{"compound": "sinoite (Si₂N₂O)", "measured": "volume = 11.76 Å³/atom (diffraction)", "method": "r2SCAN", "volume [Å³ per atom]": 11.9}
{"compound": "Ti3W3Ir2", "space_group": "Pmm2", "method": "r2SCAN", "lattice constant a [Å]": 4.936, "lattice constant b [Å]": 5.041, "lattice constant c [Å]": 4.975, "density [g/cm³]": 14.48, "mean distance to the nearest neighbour [Å]": 2.549, "shortest distance from Ti to its first shell of neighbours [Å]": 2.452}
{"compound": "tetragonal ordered Cd₀.₂₅Zn₀.₇₅Se₀.₅Te₀.₅", "space_group": "P4̄m2, no. 115", "method": "MACE-MPA-0 (machine-learned potential)", "volume [Å³ per atom]": 28.3}
{"compound": "rhombohedral Ga₄Cl₇", "space_group": "R3̄m, no. 166", "system": "P = 6 GPa", "method": "HSE06@PBE", "calculated band gap [eV]": 3.69}
{"compound": "tetragonal NbSiC₂", "space_group": "P4̄m2, no. 115", "method": "PET-OMat-S (machine-learned potential)", "volume [Å³ per atom]": 12.5}
{"compound": "hexagonal Tl₃ClBr₂", "space_group": "P6̄m2, no. 187", "system": "+2.4% isotropic strain within the (0001) plane", "method": "PET-MAD-S 1.6 (machine-learned potential)", "lowest optical phonon at the zone centre (negative if imaginary) [cm⁻¹]": 21.34}
{"compound": "cubic HgBi₃", "space_group": "Pm3̄m, no. 221", "method": "SCAN", "volume [Å³ per atom]": 29.5}
{"compound": "orthorhombic SiCO₄", "space_group": "C222₁, no. 20", "system": "-1.2% uniaxial strain parallel to [001]", "method": "PBEsol", "electron effective mass [electron masses]": 0.57}
{"compound": "monoclinic Pb₃ZrTi₂O₉", "space_group": "Cm, no. 8", "method": "r2SCAN", "calculated smallest direct gap [eV]": 3.074}
{"compound": "monoclinic HfSi₅N₈", "space_group": "Pm, no. 6", "method": "MACE-MPA-0 (machine-learned potential)", "remark": "without LO-TO splitting", "highest zone-center phonon [cm⁻¹]": 986}
{"compound": "trigonal InGaAl₄N₆", "space_group": "P3m1, no. 156", "system": "P = 2.5 GPa", "method": "PBEsol", "electron effective mass [electron masses]": 0.30}
{"compound": "rhombohedral Eu₂OTe", "space_group": "R3̄m, no. 166", "system": "+2.4% uniaxial strain parallel to [112̄0]", "method": "MACE-MPA-0 (machine-learned potential)", "energy relative to the unstrained cell [meV/atom]": 1.242, "uniaxial stress, positive in tension [GPa]": 0.629}
{"compound": "orthorhombic Cu₂CoPtAl₄", "space_group": "Cmmm, no. 65", "system": "(100) in-plane biaxial strain of +2%, no out-of-plane cell relaxation", "method": "PBEsol", "mean distance to the nearest neighbour [Å]": 2.554, "shortest distance from Pt to its first shell of neighbours [Å]": 2.626, "longest distance from Pt to its first shell of neighbours [Å]": 3.024}
{"compound": "tetragonal LiBr₂F", "space_group": "P4/mmm, no. 123", "method": "WC", "volume [Å³ per atom]": 21.9}
{"compound": "hexagonal Cd₃PAs", "space_group": "P6̄m2, no. 187", "method": "SevenNet-l3i5 (machine-learned potential)", "formation energy [eV per atom]": -0.01}
{"compound": "tetragonal WSi2", "space_group": "I4/mmm", "system": "-0.75% biaxial strain in the (100) plane", "measured": "WSi2 (I4/mmm): highest zone-centre phonon = 450 cm⁻¹ (film, Raman scattering)", "method": "PBE", "remark": "without LO-TO splitting", "highest zone-center phonon [cm⁻¹]": 448}
{"compound": "rhombohedral AuCoO₂", "space_group": "R3̄m, no. 166", "method": "PBEsol", "density [g/cm³]": 11.10, "mean distance to the nearest neighbour [Å]": 1.950, "lattice constant a [Å]": 2.862, "lattice constant c [Å]": 18.22, "mean distance from the Co site to its 6 nearest neighbours [Å]": 1.902}
{"compound": "hexagonal CdSb", "space_group": "P6₃/mmc, no. 194", "method": "PW91", "remark": "doubtful: it includes the strain energy of another functional's geometry", "energy relative to the Pbca structure [meV/atom]": 159.7}
{"compound": "Mg2EuCo9", "space_group": "P63/mmc", "method": "PBE+U", "lattice constant a [Å]": 4.941, "lattice constant c [Å]": 15.67}
{"compound": "tetragonal MnFe₃", "space_group": "P4/mmm, no. 123", "system": "+1% isotropic strain within the (110) plane", "method": "LDA", "density of states within about 0.2 eV of the Fermi level [states/eV per atom]": 1.313, "mean Fermi velocity [10⁵ m/s]": 2.299, "spin polarisation near the Fermi level [%]": 48.19, "largest spin moment on one atom [μB]": 2.086}
{"compound": "trigonal ordered Ge₀.₄Si₀.₆C", "space_group": "P3m1, no. 156", "method": "optB88-vdW", "formation energy [eV per atom]": 0.03}
{"compound": "trigonal Zn₅HgSe₅Te", "space_group": "P3m1, no. 156", "method": "PET-OMat-S (machine-learned potential)", "formation energy [eV per atom]": -0.56}
{"compound": "orthorhombic ordered ZrTa₀.₅Nb₀.₅N₂", "space_group": "Pmm2, no. 25", "system": "+1% isotropic strain within the (001) plane", "method": "r2SCAN", "longest distance from N to its first shell of neighbours [Å]": 2.306, "strain normal to the (001) plane [%]": -0.581}
{"compound": "W2Se3S", "system": "sheet", "method": "PBEsol", "lattice constant a [Å]": 3.238, "lattice constant b [Å]": 5.604, "mean distance to the nearest neighbour [Å]": 2.460, "height between the outermost atoms [Å]": 3.398}